Calculated properties

Within DFT (PBEsol), Ru3Ag (110) in #123 (d_slab = 7.6 Å) is found to have a work function of 4.8 eV.
Within DFT (PBEsol), the (11-20) surface of InTiAs2 in P3m1 (8.4 Å film) is found to have a work function of 4.7 eV.
TiCo2Hg (110) in #225 (d_slab = 4.3 Å) was studied in DFT (r2SCAN), where its work function equals 4.4 eV.
Within PBE+D3(BJ), a nanosheet of VSnSe4 in #12 (1 ML) is found to have a work function of 5.4 eV.
A (010) surface slab of PdNiGeSi (thickness ≈ 12 Å, indices referred to the ordered cell, Pt substituted for the outermost Ge) was studied in WC, where its work function equals 5.0 eV.
Within DFT (LDA), rock-salt MnO (001) (d_slab = 11.1 Å) (remark: not the ground state) is found to have a work function of 2.8 eV.
Within DFT (PBE), W2MoSi6 (001) in #12 (d_slab = 13.4 Å) is found to have a work function of 4.0 eV.
Within hybrid DFT (HSE06), HfPdSi (010) in #62 (d_slab = 3.9 Å) is found to have a work function of 4.4 eV.
CrB-type CaSi (001) (d_slab = 7.7 Å) was studied in r2SCAN+D3(BJ), where its work function equals 3.5 eV.
Within DFT (PBEsol), AuGa2 (111) in #225 (d_slab = 14.3 Å) is found to have a work function of 4.3 eV.
A nanosheet of ReSTe in #160 (2 layers thick) was studied in r2SCAN+rVV10+SOC (remark: doubtful), where its work function equals 4.8 eV.
Within DFT (PBEsol), Na2Pt (10-10) in #194 (d_slab = 12.7 Å) is found to have a work function of 2.3 eV.
W3Ge2Si4 (100) in #42 (d_slab = 4.6 Å) was studied in DFT (r2SCAN), where its work function equals 4.8 eV.
Within HSEsol, a sheet of VTaTe4 in P2/m (1 layer) (remark: doubtful: this k-mesh is coarse for a metal) is found to have a work function of 4.7 eV.
Pd2InSb (100) in #31 (d_slab = 7.9 Å) was studied in DFT (PBE), where its work function equals 4.3 eV.
The (001) surface of MoPt2-type VPt2 in Immm (12.6 Å film) was studied in r2SCAN+rVV10, where its work function equals 5.3 eV.
Within DFT (LDA), Nb3W2Mo (11-20) in #156 (d_slab = 6.8 Å) is found to have a work function of 4.9 eV.
Within DFT (PBEsol), CoNiGeSi (010) in #31 (d_slab = 15.8 Å) is found to have a work function of 4.8 eV.
Within rev-vdW-DF2, a nanosheet of In2SbCl in #187 (3 layers thick) (remark: doubtful) is found to have a work function of 3.5 eV.
Within DFT (PBE), a neutral Ge monovacancy (next to 2 S and 3 Se) in a sheet of Ge4SSe3 (calculated in a cell of 32 atoms) is found to have a work function of 4.8 eV.
A nanosheet of Sn2Ge2Te5Se3 was studied in DFT (LDA) (remark: doubtful), where its work function equals 5.4 eV.
hcp In (0001) in #194 (d_slab = 15.8 Å) was studied in DFT (LDA), where its work function equals 4.1 eV. In experiments on In (I4/mmm), the work function is 4.1 eV.
The (001) surface of CaBi2 in Cmcm (4.5 Å film) was studied in DFT (PBEsol), where its work function equals 3.8 eV.
Within DFT (LDA), TiMoN (100) in #119 (d_slab = 6.4 Å) is found to have a work function of 4.2 eV.
The (11-20) surface of Co2GaAl2 in P3m1 (6.0 Å film) was studied in DFT (PBE), where its work function equals 4.6 eV.
Fe2Pt3Ni (001) in #10 (d_slab = 6.6 Å) was studied in RPBE, where its work function equals 4.9 eV.
A nanosheet of WAsBr in #186 (3 layers thick) was studied in rev-vdW-DF2 (remark: doubtful), where its work function equals 6.0 eV.
YB12 (001) in #225 (d_slab = 11.2 Å) was studied in DFT (r2SCAN), where its work function equals 5.4 eV. Experiment gives YB12 (Fm-3m) a work function of 4.6 eV.
Within DFT (LDA), a neutral Se monovacancy in a sheet of HfSSe (calculated in a cell of 36 atoms) is found to have a work function of 5.1 eV.
Within revPBE, a nanosheet of FeSe in #129 (2 layers thick) (remark: doubtful) is found to have a work function of 4.1 eV. Experiment gives FeSe (P4/nmm) a work function of 5.05 eV (on the (001) face, by laser photoemission, on a cleaved crystal).
Within DFT (PBEsol), RuCo4 (001) in #12 (d_slab = 10.5 Å) is found to have a work function of 4.4 eV.
Within DFT (PBE), ZrWTe8 (100) in #89 (d_slab = 6.6 Å) is found to have a work function of 4.5 eV.